Simulation summary

formula, symmetry, system, theory, remark, result, experimental value
rhombohedral Y4InN5, R-3m, on the lattice of Sc4InN5, GGA-PBEsol, -, mean electron mass 0.25 m_e, -
tetragonal Ca6SnGeO2, P4/mmm, P4/mmm order with 33% unlike pairs, GGA-PBEsol, -, volume 21 Å³/atom, -
orthorhombic Al3P2As, Pmm2, -, GGA-PBEsol, -, theoretical smallest direct gap 1.333 eV, -
rhombohedral MgPbCSe, R3m, -, GGA-PBEsol, -, volume 23 Å³/atom, -
orthorhombic TlCu2TaS4, Ama2, +1.2% biaxial strain in the (001) plane, CHGNet 0.3.0 (machine-learned potential), -, volume 25 Å³/atom, unstrained TlCu2TaS4 (Ama2): volume 23.07 Å³/atom (diffraction)
CdZnTiSe4, I-4, -, PBE+SOC, -, theoretical band gap 0.8 eV, -
rhombohedral AuAgAl, R3m, -, PET-OMAD-S (machine-learned potential), -, shear modulus (Hill average) 24.12 GPa; Young's modulus (Hill average) 67.40 GPa; elastic constant C11 123.9 GPa; elastic constant C12 88.18 GPa; elastic constant C13 99.90 GPa; elastic constant C33 194.6 GPa, -
face-centered cubic Au, -, -, r²SCAN, -, volume 18 Å³/atom, "volume 16.88 Å³/atom (293 K, diffraction)"
2H-SnS2, P-3m1, -, r²SCAN+rVV10, -, energy relative to the P63mc structure -0.36 meV/atom, -
tetragonal Ga2CuIn, P4/mmm, -, LDA, -, density of states within about 0.2 eV of the Fermi level 0.403 states/eV per atom; mean Fermi velocity 12.19 10⁵ m/s, -
rocksalt LiCl, Fm-3m, +1.6% uniaxial strain along [001], GGA-PBEsol, -, static permittivity 12, unstrained LiCl (Fm-3m): static permittivity 11.05 (static)
rhombohedral RbLaS2, R-3m, +2% biaxial strain in the (0001) plane, r²SCAN, -, volume 32 Å³/atom, "unstrained RbLaS2 (R-3m): volume 30.54 Å³/atom (293 K, diffraction)"
rhombohedral Au5Sb, R32, +0.8% biaxial strain in the (0001) plane, GGA-PBEsol, -, "mean in-plane stress, positive in tension 0.727 GPa", -
trigonal BaAlSiH, P3m1, -2.4% biaxial strain in the (0001) plane, SCAN, -, "energy relative to the unstrained cell 12.20 meV/atom; mean in-plane stress, positive in tension -3.928 GPa", -
orthorhombic MnCoNi2, Pmmm, -, r²SCAN, not the ground state, density of states within about 0.2 eV of the Fermi level 0.512 states/eV per atom; mean Fermi velocity 4.497 10⁵ m/s; spin polarisation near the Fermi level -47.75 %; largest spin moment on one atom 3.585 μB, -
ZrTiSn2S8, -, "isolated sheet, +1.5% biaxial strain in its plane", r²SCAN, -, electron affinity 5.8 eV, -